Computed values

crystal; symmetry; system; theory; remark; result; measured
Bi7Ni8WY8(101); F-43m, cubic; -; r2SCAN meta-GGA; -; E_surf 1.25 J/m2; -
tetragonal Fe2B; I4/mcm; (112) surface; r2SCAN meta-GGA; -; E_surf 2.63 J/m2; -
Ba2Fe6O11; Pnnm, orthorhombic; magnesium interstitial defect (Mg_i); r2SCAN meta-GGA; with one Fe atom pushed out of its site, may include the filling of a band; "interstitial magnesium binding energy 1.46 eV; insertion voltage for a single Mg atom 0.73 V"; -
antiperovskite La3NSn; -; -; r2SCAN meta-GGA; -; B_0 75 GPa; -
pyrochlore neodymium zirconium oxide; -; -; PBEsol, Reuss's bound at 300 K; -; B_R (300 K, PBEsol) 165.3 GPa; bulk modulus = 145 GPa (powder, high-pressure X-ray diffraction)
In2TeSe; P-6m2; In on Se's site; the study of a defect in HSE06 (with r2SCAN+rVV10's lattice and size correction); -; "donor level below the CBM (HSE06) 0.56 eV; HSE06 defect acceptor level above the VBM 0.37 eV; HSE06 depth of the defect's deepest level from the nearer band edge 0.32 eV"; -
Cu2SeSnTe3Zn; Cm, monoclinic; -; HSE06 hybrid DFT; -; "calculated smallest direct band-gap energy E_g,dir 0.57 eV; density ρ 5.83 g/cm³; formation energy with respect to competing phases 22 meV per atom"; -
GeMg6Sn2; P-3m1, trigonal; -; r2SCAN meta-GGA; -; "modulus of rigidity (G) 39 GPa; E 93 GPa"; -